Computed values

DFT-PBE run on SiIn in I-4m2, no. 119 finished: enthalpy of formation = 0.43 eV per atom
DFT-r2SCAN run on Mg2Zn3O5 in R3m, no. 160 (remark: doubtful: it includes the strain energy of another functional's geometry) finished: enthalpy of formation = -2.11 eV per atom
SevenNet-l3i5 (machine-learned potential) run on Pb2ZrTiO6 in Pmm2, no. 25, input geometry: Pmm2, No. 25 finished: enthalpy of formation = -2.37 eV per atom
DFT-PBEsol run on CaF2-type NiSi2 finished: enthalpy of formation = -0.44 eV per atom; vs lab value: formation enthalpy -20.7 kcal/mol (CaF2 type)
PW91 run on CoPt3GeSi3 in Pm, no. 6 (remark: doubtful: it includes the strain energy of another functional's geometry) finished: enthalpy of formation = -0.56 eV per atom
SevenNet-l3i5 (machine-learned potential) run on SnGeC14 in P-4m2, no. 115 finished: enthalpy of formation = 1.02 eV per atom
PBE+D3 run on Zn2Ga2S5 in P-3m1, no. 164 (remark: doubtful: it includes the strain energy of another functional's geometry) finished: enthalpy of formation = -0.64 eV per atom
AM05 run on ZrVN2 in P4/mmm, no. 123 (remark: doubtful: it includes the strain energy of another functional's geometry) finished: enthalpy of formation = -1.53 eV per atom
DFT-PBEsol run on Ti3Al in P63/mmc finished: enthalpy of formation = -0.29 eV per atom; vs lab value: formation enthalpy -100 kJ/mol, or -0.26 eV/atom
DFT-PBEsol run on Mg4SSe3 in Cm, no. 8 finished: enthalpy of formation = -1.27 eV per atom
DFT-PBE run on Y3Pd4FeSn5 in C2/m, no. 12 finished: enthalpy of formation = -0.68 eV per atom
revPBE run on AlB2 in P6/mmm, no. 191 finished: enthalpy of formation = -0.04 eV per atom; vs lab value: formation enthalpy -67 kJ/mol (hexagonal)